{"formula": "As4GaInV2", "sg": "Amm2", "xc": "MACE-MPA-0 (machine-learned potential)", "cell volume per atom [Å³/atom]": 25}
{"formula": "CsLiSO4", "sg": "F-43m", "experiment": "CsLiSO4 (Pnma): volume = 16.19 Å³/atom (diffraction)", "xc": "r2SCAN", "cell volume per atom [Å³/atom]": 17}